Calculated properties

Compound & Space group & Case & Method & Volume [Å³ per atom] & experiment \\
\hline
LiYSe₂ & R3̄m & - & r²SCAN+D4 & 22.9 & - \\
NaAlSe₂ & I4/mcm & - & HSE06 & 23.1 & NaAlSe2 (C2/c): volume = 24.88 Å³/atom (diffraction) \\
RbFe₂Cl₆ & P6̄m2 & - & r²SCAN+U & 28.6 & - \\
CoHfO₃ & R3̄ & - & r²SCAN+U & 11.6 & - \\
TlAu₃Se₂ & P3̄m1 & - & vdW-DF-cx & 25.5 & - \\
ordered Hg₀.₅Cd₀.₅F₂ & Pmc2₁ & - & optB86b-vdW & 12.7 & - \\
LuFe₂Co₂ & I4/mmm & - & GGA-PBE & 14.7 & - \\
ullmannite-type BiIrTe & - & - & r²SCAN+rVV10 & 23.3 & - \\
TiCoGeH & P4/nmm & - & r²SCAN & 10.7 & - \\
Lu₁₂Ni₅Ga₂ & Imm2 & - & r²SCAN & 22.0 & - \\
Ti6Si2B & P-62m & - & GGA-PBE & 14.7 & volume = 14.86 Å³/atom (diffraction) \\
MoMn₃N & Pm3̄m & - & r²SCAN & 12.1 & - \\
LiSrGe₂ & Pnma & - & GGA-PBE & 23.3 & - \\
Ra₂HgBi₂ & Cmc2₁ & - & r²SCAN+rVV10 & 42.0 & - \\
NaAuF₄ & I4/mcm & - & r²SCAN & 13.7 & volume = 13.90 Å³/atom (diffraction) \\
KCuThS₃ & Cmcm & - & r²SCAN & 25.1 & - \\
Cs3BAs2 & Immm & - & GGA-PBE & 41.9 & - \\
CsAsS2 & P21/c & - & r²SCAN & 35.7 & - \\
GaAl3Te6 & P1 & - & r²SCAN & 32.5 & - \\
Li3YSb2 & P-3m1 & no spin & GGA-PBE & 21.3 & - \\
Pt₃B & P6₃/mcm & - & r²SCAN & 13.6 & - \\
Ag2Sr(CO3)2 & R-3m & - & r²SCAN & 13.7 & - \\
GdMgCu & P6̄2m & - & r²SCAN & 21.7 & - \\
TiVF₆ & P2₁/c & - & r²SCAN+U & 13.5 & - \\